Simulation summary

Calculations on Sc3B5As8 (Pm) with r2SCAN yield a computed Eg of 0.00 eV.

With RPBE, we obtain for ZrSiS (P4/nmm) (+1.6% biaxial strain in the (110) plane) a mean atomic volume of 17.9 Å³/atom. In the lab, unstrained ZrSiS (P4/nmm) shows a volume of 16.86 Å³/atom (diffraction).

Calculations on MnCoNi4Al4 (P4mm, No. 99) with SevenNet-0 (machine-learned potential) yield a Hill shear modulus of 36.32 GPa, an isotropic Young's modulus in the Voigt–Reuss–Hill (VRH) scheme of 100.5 GPa, a c11 of 166.3 GPa, a c12 of 139.7 GPa, a c13 of 133.4 GPa and a c33 of 150.8 GPa.

With rigid-ion Morse (force field), we obtain for baddeleyite (zirconium oxide) (+2% [001] uniaxial strain) an elastic strain energy of 1.930 meV/atom and a σ (uniaxial, tension positive) of 2.350 GPa.